Simulation summary

Within MACE-MPA-0 (machine-learned potential), Al$_{6}$Ni$_{5}$Rh (P4/mmm, No. 123) is found to have a volume per atom of 12 Å³ per atom. Within DFT (PBEsol), AlInCdO$_{4}$ (R3m, No. 160) (-0.5% uniaxial strain along [0001]) is found to have a volume per atom of 12 Å³ per atom. Within PET-OMAD-S (machine-learned potential), SnPb$_{4}$Se$_{5}$ (I4/mmm, No. 139) (+1.6% uniaxial strain along [001]) is found to have a volume per atom of 28 Å³ per atom. GeSi3O8 (Pmmm) was studied in PET-OMAD-S (machine-learned potential), where its volume per atom equals 8 Å³ per atom. Cu$_{2}$Mg$_{3}$O$_{4}$Cl$_{2}$ (I4/mmm, No. 139) was studied in r2SCAN+D3(BJ), where its volume per atom equals 13 Å³ per atom. In2SbAsSeTe5 (Pm) (-2% biaxial strain in the (001) plane) was studied in PBE+D3(BJ), where its volume per atom equals 28 Å³ per atom. Within LAK, Ti3AlN (Pm-3m) is found to have a volume per atom of 14 Å³ per atom. Si was studied in spline MEAM (force field), where its volume per atom equals 20 Å³ per atom. In experiments on Si (Fd-3m), the volume is 20.02 Å³/atom (298 K, diffraction). Within DFT (PBEsol), sulvanite Cu3NbSe4 (P-43m) is found to have a volume per atom of 22 Å³ per atom. Within DFT (PBEsol), NiFe$_{5}$ (Cmmm, No. 65) (-1% uniaxial strain along [100]) is found to have a volume per atom of 11 Å³ per atom. Within DFT (r2SCAN), Sn$_{2}$Cu$_{3}$Ag$_{3}$ (Pmm2, No. 25) (+2% biaxial strain in the (001) plane) is found to have a volume per atom of 17 Å³ per atom. Within DFT (PBEsol), WTeMo$_{2}$O$_{12}$ (Imm2, No. 44) is found to have a volume per atom of 14 Å³ per atom. Within DFT (r2SCAN), ordered Si$_{2.5}$Ge$_{0.5}$C$_{2}$ (P3m1, No. 156) (at 16 GPa) is found to have a volume per atom of 11 Å³ per atom. Within DFT (PBEsol), CuAu-ordered Ga2AsSb (P-4m2) (+2% biaxial strain in the (001) plane) is found to have a volume per atom of 26 Å³ per atom. ordered Mg$_{0.25}$Zn$_{0.75}$O (P3m1, No. 156) (-1.5% biaxial strain in the (10-10) plane) was studied in MACE-MPA-0+D3(BJ) (machine-learned potential), where its volume per atom equals 12 Å³ per atom. AlCo$_{2}$CuO$_{4}$ (C2/m, No. 12) was studied in DFT (PBE), where its volume per atom equals 10 Å³ per atom.